DFT results

| Crystal | Symmetry | Case | Theory | Remark | Result | experiment |
|---|---|---|---|---|---|---|
| orthorhombic VAu₂ intermetallic | #63 | - | PBE+D3 | - | ΔEf -0.03 eV atom⁻¹ | - |
| alpha-SrSiO₃ | #15 | - | MACE-MPA-0 (a learned potential that was trained on PBE), at its own relaxed structure and not DFT's | - | ΔEf -2.98 eV atom⁻¹ | formation enthalpy = -1633.9 kJ/mol (298 K) |
| MgCaSi₂O₆ diopside | - | - | HSEsol | - | average volume per atom 10.8 A^3/atom | volume = 10.93 Å³/atom (10 K, diffraction) |
| orthorhombic barium thorium selenide Ba₃ThSe₇ | #44 | - | r²SCAN+D4 | - | unit-cell edge length a 5.836 angstrom; cell parameter along the b axis 12.515 angstrom; unit cell dimension c 9.563 angstrom | - |
| cubic thallium tantalum sulfide Tl₃TaS₄ | #217 | - | optB88-vdW | - | ΔEf -0.77 eV atom⁻¹ | - |
| tetragonal barium manganese phosphide BaMn₂P₂ | #139 | - | optB88-vdW | in its own antiferromagnetic order | net spin moment 0.00 μB per atom | - |
| antifluorite Rb₂O | - | - | PET-MAD (a learned potential that was trained on r²SCAN), at its own relaxed structure and not DFT's | - | average volume per atom 25.7 A^3/atom | volume = 25.52 Å³/atom (diffraction) |
| rhombohedral MnPSe₃ | #148 | - | DFT (r2SCAN) | - | ΔEf -0.51 eV atom⁻¹ | - |
| orthorhombic Tl₃PS₄ | #62 | - | vdW-DF2 | - | average volume per atom 30.9 A^3/atom | volume = 26.53 Å³/atom (diffraction) |
| tetragonal ThOSe | #129 | - | DFT (r2SCAN) | - | average volume per atom 19.2 A^3/atom | volume = 19.10 Å³/atom (diffraction) |
| PbCl2-type SnCl₂ | - | - | MS2 | - | average volume per atom 26.8 A^3/atom | volume = 26.49 Å³/atom (diffraction) |
| pyrite-type PtAs₂ | - | - | hybrid DFT (HSE06) | - | calculated smallest direct gap 1.49 eV | - |
| brannerite-type MgV2O6 | C2/m | - | MS2 | - | calculated bandgap 2.90 eV | - |
| orthorhombic ordered GaSn₀.₅Ge₀.₅S₃ | #43 | - | rev-vdW-DF2 | - | unit-cell edge length a 7.230 angstrom; cell parameter along the b axis 45.236 angstrom; unit cell dimension c 11.658 angstrom | a = 7.229, b = 45.366, c = 11.607 Å (298 K, diffraction, on the paper's own axes) |
| Heusler AlZrPd₂ | - | - | r²SCAN0 | - | ΔEf -0.97 eV atom⁻¹ | - |
| TbN | Fm-3m | - | revPBE+D3 | - | unit-cell edge length a 4.904 angstrom | a = 4.92 Å |
| orthorhombic cesium copper iodide CsCu₂I₃ | #63 | after r2SCAN+rVV10 structural relaxation | r²SCAN with spin-orbit coupling | - | calculated smallest direct gap 2.34 eV | - |
| tetragonal Li₂B₄O₇ | #110 | - | PBE, Reuss's bound, as under hydrostatic pressure | - | incompressibility 36 GPa | - |
| CaGeO₃ perovskite | #62 | - | revPBE+D3 | - | aggregate shear modulus 105 GPa; E (polycrystalline average) 261 GPa; isotropic Poisson ratio ν 0.248; elastic stiffness constant C11 298 GPa; elastic stiffness constant C12 107 GPa; elastic stiffness constant C13 101 GPa | shear modulus = 109 GPa (perovskite, isotropic aggregate) |
| MgB4 | Pnma | - | DFT (LDA) | - | unit-cell edge length a 5.418 angstrom; cell parameter along the b axis 4.344 angstrom; unit cell dimension c 7.308 angstrom | a = 5.464, b = 4.428, c = 7.472 Å (diffraction, on the paper's own axes) |
| PbCrO4 | P21/c | - | BEEF-vdW | - | aggregate shear modulus 14.7 GPa; E (polycrystalline average) 37.2 GPa; isotropic Poisson ratio ν 0.264; elastic stiffness constant C11 75.7 GPa; elastic stiffness constant C12 4.5 GPa; elastic stiffness constant C13 18.3 GPa | - |
| hexagonal RbScSe₂O₆ | #186 | - | B3LYP | - | ΔEf -1.86 eV atom⁻¹ | - |
| tetragonal ErAu₂ intermetallic | #139 | - | revPBE+D3 | - | average volume per atom 19.7 A^3/atom | volume = 19.94 Å³/atom (diffraction) |
| geikielite (TiMgO₃) | - | - | vdW-DF2 | - | incompressibility 152 GPa | bulk modulus = 161 GPa (single crystal, high-pressure single-crystal X-ray diffraction) |